## orthorhombic copper germanate, -0.5% (001) biaxial strain
MACE-MPA-0+D3(BJ) (machine-learned potential) results
remark: not the ground state; without LO-TO splitting
highest optical phonon frequency at Γ: 707 1/cm
lab value: unstrained CuGeO3 (orthorhombic, Pmma): highest zone-centre phonon = 880 cm⁻¹ (powder, 300 K, FT-Raman spectroscopy)

## TaW3 [#123]
EAM (force field) results
average volume per atom: 16.3 Å^3/atom

## columbite-type magnesium niobate
MACE-MPA-0 (machine-learned potential) results
formation energy per atom: -2.82 eV atom⁻¹
lab value: formation enthalpy = -2.966 eV/atom (powder, DSC heat of reaction of MgO with Nb2O5)

## Be2CdHgS4 [#82]
DFT-HSE06 results
lowest zone-centre optic mode frequency (negative when imaginary): 62.42 1/cm

## MoRu3 [P63/mmc]
MS0 results
average volume per atom: 13.9 Å^3/atom

## Zn2GeO4 (zinc germanate) [#122], under 9 GPa pressure
DFT-r2SCAN results
remark: without LO-TO splitting
highest optical phonon frequency at Γ: 801 1/cm
lab value: Zn2GeO4 (R-3) at ambient pressure: highest zone-centre phonon = 802 cm⁻¹ (micro-Raman)

## BaCu2O2 [#141], +2.25% shear, axes [001] and [100]
DFT-r2SCAN results
lowest zone-centre optic mode frequency (negative when imaginary): 49.94 1/cm
average ε∞: 5.546
zero-frequency electronic refractive index (directional average): 2.355

## LiHg2AlSe4 [I-4], +3% biaxial strain in the (110) plane, other dimensions held
DFT-HSE06 results
calculated bandgap: 1.57 eV

## SrMg2SnSi [#107]
BLYP results
formation energy per atom: -0.38 eV atom⁻¹

## CsGaSe2 [#15]
DFT-r2SCAN results
d_min(Ga–first shell): 2.420 Å
longest Ga–neighbour distance in the first coordination sphere: 2.420 Å

## GaAl2P3 [#119], -2% (001) biaxial strain
DFT-PBEsol results
lowest zone-centre optic mode frequency (negative when imaginary): 105.4 1/cm
mean phonon thermal conductivity κph at a temperature of 300 K: 40.04 W m-1 K-1
basal-plane (⊥ c) lattice thermal conductivity at T = 300 K: 43.91 W m-1 K-1
average lattice thermal conductivity of the isotopically pure crystal at 300 K: 40.87 W m-1 K-1

## Pt5Ga [C2/m]
DFT-r2SCAN results
remark: without LO-TO splitting
highest optical phonon frequency at Γ: 201 1/cm

## SrMgAl [#129]
DFT-PBEsol results
elastic constant C33: 42.98 GPa
elastic constant C44: 21.18 GPa
free-carrier plasma energy averaged over all directions: 3.738 eV
Drude ħω_p (ab-plane component): 4.322 eV
c-axis unscreened plasma energy: 2.134 eV
product of resistivity and electron mean free path, averaged over directions: 18.59 10⁻¹⁶ Ω m²

## RbK2ScCl6 [#148]
DFT-PBEsol results
remark: doubtful
me*: 5.30 mₑ

## MgCd3Zn2Se6 [P3m1], +2.4% biaxial strain in the (11-20) plane
DFT-HSE06 results
out-of-plane strain normal to (11-20): -2.149 %

## Na2LiAgAu2C6 [#5]
DFT-PBEsol results
remark: doubtful
hole effective mass (harmonic mean over directions): 1.073 mₑ

## AgPO3 (silver metaphosphate) [#12]
DFT-HSE06 results
calculated minimum direct band gap: 2.317 eV

## Tl3H2F [#139]
vdW-DF results
formation energy per atom: -0.45 eV atom⁻¹

## TiSiC2 [#115], under uniaxial strain of +2% in the [001] direction, other dimensions fixed
MACE-MPA-0 (machine-learned potential) results
E(ε) − E(0): 3.237 meV atom⁻¹
longitudinal stress in uniaxial tension (+) or compression (−): 4.129 GPa

## SrMg2O3 [#71]
DSH results
calculated bandgap: 6.49 eV

## YPdAs [#62]
PET-OMat-S (machine-learned potential) results
formation energy per atom: -1.20 eV atom⁻¹

## CsScTe2 [#194]
BEEF-vdW results
elastic constant C13: 15.70 GPa
elastic constant C33: 53.88 GPa
elastic constant C44: 16.91 GPa
polycrystalline Poisson's ratio ν (Hill average): 0.251
longitudinal wave speed cL in a polycrystal: 3.168 km/s
vt (polycrystal): 1.828 km/s

## TaZnGaSi [#119]
rMS-RPBEl results
N(E) within ~0.2 eV of EF: 0.380 states/eV per atom
average band velocity magnitude at EF: 4.675 10⁵ m/s

## Li2CdZnSb2 [R3m]
DFT-HSE06 results
remark: doubtful: it includes the strain energy of another functional's geometry
formation energy per atom: -0.45 eV atom⁻¹

## BaMg2Cu2 [#139]
DFT-PBEsol results
elastic constant C33: 63.95 GPa
elastic constant C44: 19.95 GPa
free-carrier plasma energy averaged over all directions: 4.894 eV
Drude ħω_p (ab-plane component): 4.792 eV
c-axis unscreened plasma energy: 5.090 eV
product of resistivity and electron mean free path, averaged over directions: 13.42 10⁻¹⁶ Ω m²

## Hg3SSeTe [#156]
DFT (LDA) results
average volume per atom: 28.5 Å^3/atom

## TiRuV2N4 [#156]
DFT-HSE06 results
N(E) within ~0.2 eV of EF: 0.428 states/eV per atom

## zinc-blende CdSe [F-43m], -3% biaxial strain in the (111) plane
bond-order (force field) results
average volume per atom: 26.7 Å^3/atom
lab value: unstrained CdSe (P63mc): volume = 28.05 Å³/atom (diffraction)

## cubic zirconium trialuminide, under 12 GPa pressure
DFT (LDA) results
N(E) within ~0.2 eV of EF: 0.414 states/eV per atom
average band velocity magnitude at EF: 7.505 10⁵ m/s

## VF2Cl2 [#13], under 6 GPa pressure
rVV10 results
lowest zone-centre optic mode frequency (negative when imaginary): 94.05 1/cm

## 15R-zinc sulfide [#160], +4.5% (0001) biaxial strain
DFT-r2SCAN results
remark: without LO-TO splitting
highest optical phonon frequency at Γ: 328 1/cm
lab value: unstrained ZnS (F-43m): highest zone-centre phonon = 277 cm⁻¹ (Raman scattering at room temperature)

## GaGeSb [#166]
DFT-r2SCAN results
lowest zone-centre optic mode frequency (negative when imaginary): 43.80 1/cm